hexagonal Fe2InN (P63/mmc) / SevenNet-0 (machine-learned potential) / bulk modulus 59 GPa
tetragonal MnGaGe (P4/nmm), -2% biaxial strain in the (001) plane / SevenNet-l3i5 (machine-learned potential) / energy relative to the unstrained cell 5.845 meV/atom / mean in-plane stress, positive in tension -3.196 GPa
tetragonal Au4In3Sb (I4/mmm) / r2SCAN meta-GGA / density of states within about 0.2 eV of the Fermi level 0.388 states/eV per atom
trigonal Zr3S4Te2 (P3m1) / rev-vdW-DF2 / formation energy -1.43 eV/atom
Cd4Sn2S3Te3 (P3m1), on the lattice of Pb4Sn2S3Te3 / HSE06 hybrid DFT (remark: doubtful: a control may not isolate what it is meant to, or may not be quite as described) / calculated band gap 0.27 eV
orthorhombic Cu4ZnHgSn2Se4Te4 (Amm2) / DFT (PBEsol) / volume 26.0 Å³/atom
tetragonal RhNi2Cu2Al5 (P4mm), +0.5% biaxial strain in the (001) plane / OFR2 / density of states within about 0.2 eV of the Fermi level 0.357 states/eV per atom
La2RhIn4Ge2 (I4/mmm) / AM05 / density of states within about 0.2 eV of the Fermi level 0.442 states/eV per atom
tetragonal La2RhPt3Sn4 (P-4m2), at 2 GPa / DFT (PBEsol) / volume 21.6 Å³/atom
monoclinic ZrVSi2O7 (C2), spins alternating (001) planes / DFT (PBEsol) / largest spin moment on one atom 2.493 μB / energy relative to the ferromagnetic start -0.63 meV per V atom
rhombohedral Mg2LaTaO6 (R-3), +1% uniaxial strain along [11-20] / DFT (PBEsol) / energy relative to the unstrained cell 0.787 meV/atom / uniaxial stress, positive in tension 2.131 GPa
tetragonal germanium(IV) selenide (P41212), +3% shear strain between [100] and [001] / r2SCAN meta-GGA / hole mass (harmonic mean over directions) 0.679 m_e / median energy of the optical transitions 4.750 eV / energy relative to the unstrained cell 1.772 meV/atom / shear stress 0.674 GPa
Ag2TeS (Cmc21) / DFT (PBEsol) / bulk modulus 57 GPa
tetragonal KAlSiO4 (I-4), -0.5% biaxial strain in the (001) plane / r2SCAN meta-GGA / volume 15.3 Å³/atom; vs measured: unstrained KAlSiO4 (P63): volume 14.32 Å³/atom (diffraction)
tetragonal FeAg8 (I4/mmm) / EAM (force field) (remark: without LO-TO splitting) / highest zone-center phonon frequency 186 cm-1
tetragonal CaRhCoP2 (I-4m2), -0.75% biaxial strain in the (100) plane / DFT (PBEsol) / density of states within about 0.2 eV of the Fermi level 0.629 states/eV per atom / spin polarisation near the Fermi level 9.83 % / largest spin moment on one atom 0.419 μB / energy relative to the unstrained cell 1.496 meV/atom / mean in-plane stress, positive in tension -2.107 GPa